Compound  Symmetry  measured  Method  Atomic volume [A^3/atom]
Ir5Cd2ZnB2  P4/mbm, tetragonal  -  DFT (PBE)  13.8
NbReO4Cl4  Cm  -  HSE06+D3  20.5
LaIn$_2$Sn$_2$  P4/m, no. 83  -  DFT (PBE)  27.9
TlBiSbTe$_2$  R-3m, no. 166  -  r²SCAN+rVV10  33.4
lithium thioantimonate (Li$_3$SbS$_4$)  Pban, no. 50  -  r²SCAN+rVV10  21.7
LaPaOF$_5$  Amm2, no. 38  -  r2SCAN meta-GGA  13.1
RaZnTe$_2$  I-4m2, no. 119  -  r2SCAN meta-GGA  34.5
LiSrZr$_2$F$_{11}$  Cm, no. 8  -  r2SCAN meta-GGA  15.0
Li2Ni3S4  Fmmm  -  DFT (PBE)  20.9
VClF  Pmma, no. 51  -  r²SCAN+U  18.0
LaNiPO  P4/nmm, no. 129  volume 16.58 Å³/atom (296 K, diffraction)  r²SCAN+rVV10  16.4
CoNiGe  P6$_3$/mmc, no. 194  -  r2SCAN meta-GGA  11.6
CsAgC2  P4/mmm  -  r2SCAN meta-GGA  30.4
AgCr2Se3Br  Ima2  -  r2SCAN meta-GGA  22.6
Cs$_2$NaMnBr$_6$  C2/m, no. 12  -  r²SCAN+U  34.5
ordered Cs$_{0.75}$Li$_{0.25}$Sn  Cmcm, no. 63  -  r2SCAN meta-GGA  48.1
ScRhPd$_8$  Amm2, no. 38  -  DFT (PBE)  15.5
K2MnO4  Pnma  volume 16.65 Å³/atom (diffraction)  r²SCAN+U  16.3
Ta4W3  I4/mmm  -  r2SCAN meta-GGA  17.0
La$_2$Lu$_4$O$_9$  C2/m, no. 12  -  DFT (PBE)  14.6
Cs$_2$LiMn(CN)$_6$  Fm-3m, no. 225  volume 18.96 Å³/atom (diffraction)  r2SCAN meta-GGA  18.7
Cs$_2$AgCuO$_4$  Amm2, no. 38  -  r²SCAN+rVV10  22.5
CsBF4  I41/amd  CsBF4 (Pnma): volume 18.14 Å³/atom (diffraction)  r²SCAN+rVV10  18.8
CdFe2S4  I-4  -  r2SCAN meta-GGA  22.6